Li3Cu3Mg15Ni16TaO38 (space group R3) / r2SCAN+U / E_form -2.05 eV/atom
Cs₈NaYZr₃As₈ (space group P222) / r2SCAN / E_form -0.88 eV/atom
famatinite Cu3SbS4 (space group I-42m) / r2SCAN / E_form -0.31 eV/atom; vs experiment: formation enthalpy = -248 kJ/mol (powder, 298 K, EMF)
K₂Cu₃Se₃ (space group P6₃/mcm) / r2SCAN+rVV10 / E_form -0.62 eV/atom
Rh₆VO₄(PO₄)₅ (space group Imm2) / r2SCAN / E_form -1.74 eV/atom
Be₃AlTi₄N₇ (space group P3m1) / r2SCAN / E_form -1.60 eV/atom
Zn₄In₅RhV₂O₁₈ (space group C2/m) / HSE06 / E_form -1.72 eV/atom
Li₂LuCu₂Te₄ (space group C2/m) / r2SCAN+D4 / E_form -0.85 eV/atom